Calculations on Sn2GeSi (space group P3m1, no. 156) (under biaxial strain of -0.75% in the (11-20) plane) with HSE12s yield a computed band gap of 0.00 eV.

Calculations on tin sesquioxide (space group C2/m, no. 12) (under biaxial strain of -1% in the (001) plane) with rVV10 yield a computed band gap of 0.83 eV.

Calculations on Sn4AuPdMg2Ba4 (space group Imm2, no. 44) with HSE06 hybrid DFT yield a computed band gap of 0.00 eV.

Calculations on tantalum phosphide (space group I41md, no. 109) with HISS yield a computed band gap of 0.00 eV. When TaP (I41md) is measured, the band gap is 0 eV (metallic, no gap).

With HSEsol, we obtain for Zn2Cd3MgS6 (space group P3m1, no. 156) a computed band gap of 2.42 eV.

With HSE06 hybrid DFT, we obtain for AlInPSb (space group P2221, no. 17) a computed band gap of 0.93 eV.

Calculations on PbK2Se2 (space group P-3m1, no. 164) with HSE06 hybrid DFT yield a computed band gap of 1.79 eV.

Calculations on ZrScSi2P2 (space group P4mm, no. 99) with HSE06 hybrid DFT yield a computed band gap of 0.00 eV.

Calculations on AlAgP2Se5S (space group P1, no. 1) with RS-DDH yield a computed band gap of 2.29 eV.

Calculations on FeVNb (space group Imma, no. 74) with HSE06 hybrid DFT yield a computed band gap of 0.00 eV.

With vdW-DF-cx, we obtain for IrAgNiCo (space group Pmm2, no. 25) (+1% [010] uniaxial strain) a computed band gap of 0.00 eV.

Calculations on Cd5Se4Te (space group R3m, no. 160) with B1WC yield a computed band gap of 0.80 eV. Experiment gives CdSe0.8Te0.2 (alloy, P63mc) a band gap of 1.56 eV (film, optical absorption).

With HSE06 hybrid DFT, we obtain for BiCs4Sb3N4 (space group Cm, no. 8) (remark: doubtful: it relaxed to a cell whose proportions differ from the given one's by over 8%) a computed band gap of 0.00 eV.

Calculations on lanthanum tungsten nitride (space group Pm, no. 6) with HSE06 hybrid DFT (remark: doubtful) yield a computed band gap of 0.59 eV. When LaWN3 (R3c) is measured, the band gap is 1.2 eV (powder).

Calculations on Hf6TeSe3 (space group Amm2, no. 38) (under biaxial strain of +1.5% in the (001) plane) with optB88-vdW yield a computed band gap of 0.00 eV.

With HSE06 hybrid DFT, we obtain for Sc3GaN4 (space group C2/m) (on the lattice of Sc3InN4) a computed band gap of 1.71 eV.